First-principles data

When orthorhombic BaLaAlO$_{4}$ [P2$_{1}$2$_{1}$2$_{1}$] is calculated with HSE06, the lattice thermal conductivity along a at 300 K by the Boltzmann equation in HSE06 is 1.98 W/(m K), the lattice thermal conductivity along b at 300 K by the Boltzmann equation in HSE06 is 1.91 W/(m K), the lattice thermal conductivity along c at 300 K by the Boltzmann equation in HSE06 is 2.01 W/(m K), the free path beyond which half of the heat is carried at 300 K by the Boltzmann equation in HSE06 is 22.0 nm, the mean lattice thermal conductivity with one isotope of each element at 300 K by the Boltzmann equation in HSE06 is 1.97 W/(m K) and the share of the heat-carrying phonons' scattering that is by four-phonon collisions at 300 K by the Boltzmann equation in HSE06 is 7.1 %.
When ilmenite LiNbO$_{3}$ (wavelength: 589) is calculated with HSE06, the refractive index at 589 nm on HSE06's bands is 2.07 and the birefringence at 589 nm on HSE06's bands is 0.238.
We ran r2SCAN on monoclinic Er$_{5}$GeS$_{5}$ [C2/m] and found that its energy of formation is -2.2 eV/atom.
We ran r2SCAN+rVV10 on orthorhombic Ho$_{6}$HgS$_{4}$ [Cmcm] and found that its energy of formation is -1.8 eV/atom.
We ran HSE06 on orthorhombic Ca$_{3}$HgO$_{4}$ [Pmmn] and found that its calculated least direct gap is 2.98 eV, its density is 4.87 g/cm³ and its energy above competing phases is 140 meV/atom.
We ran r2SCAN+rVV10 on the (041) surface plane of orthorhombic CaMgF$_{4}$ [Cmc2$_{1}$] and found that its surface energy is 0.8 J/m2.
When triclinic Ca$_{3}$Ru$_{2}$O$_{9}$ [P$\bar{1}$] is calculated with HSE06, the calculated band gap is 1.7 eV.
When cubic Y$_{3}$In$_{5}$O$_{12}$ [Ia$\bar{3}$d] is calculated with r2SCAN, the electrons' distance to the next band at their edge is 2.14 eV, the holes' least distance to the next band, among the states near their edge is 0.00 eV, the hole mass in the lightest direction is 4.84 mₑ, the hole mass in the heaviest direction is 4.84 mₑ, the distance from the holes' edge to the other spin's is 0.00 eV and the holes' distance to the next band at their edge is 0.00 eV.
We ran r2SCAN on orthorhombic MnAl$_{2}$O$_{4}$ [Imma] and found that its energy of formation is -2.8 eV/atom. In experiments on MnAl2O4 (cubic, Fd-3m), the formation enthalpy is -2100.4 kJ/mol (298 K).
We ran HSE06 on tetragonal Zr$_{3}$SiO$_{8}$ [I$\bar{4}$2m] and found that its calculated band gap is 5.7 eV.
We ran Boltzmann equation in r2SCAN+U on trigonal LaMnSbO$_{6}$ [P312] (remark: without scattering by spins) and found that its ratio of the best direction's lattice thermal conductivity to the worst's at 300 K by the Boltzmann equation in r2SCAN+U is 1.28, its lattice thermal conductivity in its worst direction at 300 K by the Boltzmann equation in r2SCAN+U is 7.19 W/(m K) and its mean lattice thermal conductivity at 300 K by the Boltzmann equation in r2SCAN+U is 8.54 W/(m K).
When chalcopyrite CdSiAs$_{2}$ (temperature: 300, mass of: Cd, mass: 24.3) is calculated with Boltzmann equation in r2SCAN, with Cd's mass set to 24.3, the share of the lattice thermal conductivity that is tunnelling between modes at 300 K by the Boltzmann equation in r2SCAN, with one element's mass changed is 0.66 %, the share of the heat-carrying phonons' scattering that is by four-phonon collisions at 300 K by the Boltzmann equation in r2SCAN, with one element's mass changed is 14.8 %, the free path beyond which half of the heat is carried at 300 K by the Boltzmann equation in r2SCAN, with one element's mass changed is 199.8 nm, the lattice thermal conductivity along a at 300 K by the Boltzmann equation in r2SCAN, with one element's mass changed is 17.44 W/(m K), the lattice thermal conductivity along b at 300 K by the Boltzmann equation in r2SCAN, with one element's mass changed is 17.44 W/(m K) and the lattice thermal conductivity along c at 300 K by the Boltzmann equation in r2SCAN, with one element's mass changed is 15.26 W/(m K).
When orthorhombic Sr$_{2}$CuF$_{6}$ [Cmce] is calculated with r2SCAN+U, the volume is 15 Å³/atom. Measurements on it find a volume of 14.88 Å³/atom (diffraction).
We ran optB86b-vdW on orthorhombic ZrPd [Cmcm] and found that its energy of formation is -0.7 eV/atom. When ZrPd (Cm) is measured, the formation enthalpy is -122.6 kJ/mol (high-temperature mixing calorimetry at 1400 K).
We ran HSE06 on triclinic Tl$_{2}$GeS$_{3}$ [P$\bar{1}$] and found that its calculated least direct gap is 2.88 eV, its density is 5.44 g/cm³ and its energy above competing phases is -6 meV/atom. When it is measured, the density is 5.83 g/cm³ (triclinic, directly measured density).
We ran r2SCAN on hexagonal NaBeSb [P6$_{3}$/mmc] and found that its shear modulus is 27 GPa and its Young's modulus is 65 GPa.